DFT results

crystal	space group	system	functional	remark	result	experiment
Mo6SnS8	R-3	-	PBE	doubtful	DOS near EF (about ±0.4 eV) 0.470 states/eV per atom	-
PtOTe	P3m1	-	PBE	doubtful	DOS near EF (about ±0.2 eV) 0.094 states/eV per atom	-
Ti₃C₂Si	P6₃/mmc	biaxially strained by +0.8% in the (0001) plane	PBEsol	-	volume 11.9 A^3/atom	unstrained Ti3C2Si (P63/mmc): volume 12.06 Å³/atom (diffraction)
Ga₂Pt₈Te	P4/mmm	-	SevenNet-0 (machine-learned potential)	-	enthalpy of formation -0.34 eV atom⁻¹	-
Ti₂Y₂O₃S₃	P-4m2	external pressure of 7.5 GPa	LDA	-	DOS near EF (about ±0.2 eV) 0.615 states/eV per atom; largest atomic spin magnetic moment 0.000 Bohr magnetons	-
ordered InAl₀.₅Ga₀.₅O₃	Imm2	-	PBEsol	-	volume 15.8 A^3/atom	-
Mo₂Ti₅C₃N₄	Cm	-	LDA	doubtful: it includes the strain energy of another functional's geometry	enthalpy of formation -1.33 eV atom⁻¹	-
Sr2TiNbO6	P4/mmm	-	PBE	-	computed Eg 0.00 eV	-